DFT results

According to HSE06, Rb2PdN2O4Cl2 (Cmce) has a computed largest spacing between adjacent energy levels near the Fermi level of 3.031 eV and a computed energy of the lowest unoccupied state relative to the highest occupied state of 3.031 eV.
According to HSE06, SrLa2ZrO6 (R3) has a computed largest spacing between adjacent energy levels near the Fermi level of 5.673 eV and a computed energy of the lowest unoccupied state relative to the highest occupied state of 5.673 eV.
At the HSE06 level, Ge substituting for O (site 2 of 3) in BaNb2O6 (Pbam) (1 in 24) shows a computed largest spacing between adjacent energy levels near the Fermi level of 2.401 eV and a computed energy of the lowest unoccupied state relative to the highest occupied state of 1.424 eV. As measured, undoped BaNb2O6 (C2221) has a band gap of 3.77 eV (powder, diffuse reflectance).
According to HISS, a substitutional Si impurity at the N site in La5NO2S4 (P-1) (1/4 substitution) (remark: doubtful) has a computed largest spacing between adjacent energy levels near the Fermi level of 1.070 eV.
According to LC-ωPBE, Ca2Mn2O2SSe (P1) has a computed largest spacing between adjacent energy levels near the Fermi level of 8.185 eV, a computed energy of the lowest unoccupied state relative to the highest occupied state of 8.185 eV and a maximum local spin moment of 4.113 μ_B.
According to HSE06, C40 CrSi2 (P6222) has a computed largest spacing between adjacent energy levels near the Fermi level of 1.387 eV and a computed energy of the lowest unoccupied state relative to the highest occupied state of 1.387 eV. Experiment gives it a band gap of 0.35 eV (C40, single crystal).
At the PBEsol level, Ga4Al3As7 (R3) shows a computed largest spacing between adjacent energy levels near the Fermi level of 1.059 eV and a computed energy of the lowest unoccupied state relative to the highest occupied state of 1.059 eV.
At the HSE06 level, a substitutional Ba impurity at the Rb site in cubic Rb2PdI6 (1/8 substitution) shows a computed largest spacing between adjacent energy levels near the Fermi level of 0.439 eV and a computed energy of the lowest unoccupied state relative to the highest occupied state of 0.000 eV.